When Hf₃PtS₂Se₆ in P2/m (+1% [010] uniaxial strain, lateral dimensions fixed) is calculated with HSE06+D3, the calculated smallest valence-to-conduction band gap at the same k-point is 0.981 eV, the strain energy per atom is 0.955 meV/atom and the uniaxial stress σ (positive in tension) is 1.371 GPa.
When HfCuSi in P6₃/mmc is calculated with r2SCAN-L, the mean atomic volume is 15.3 Å³/atom.
When C12H10Cl2HgN2O4 in P-1 (-1.5% biaxial strain in the (001) plane) is calculated with HSE06+D3, the mean atomic volume is 11.1 Å³/atom. In experiments on unstrained C12H10Cl2HgN2O4 (P-1), the volume is 11.63 Å³/atom (298 K, diffraction).
We ran r²SCAN on K₃Na₂AuO₂Te in P-4m2 (+1% (001) biaxial strain) and found that its conduction-band effective mass is 1.02 m₀.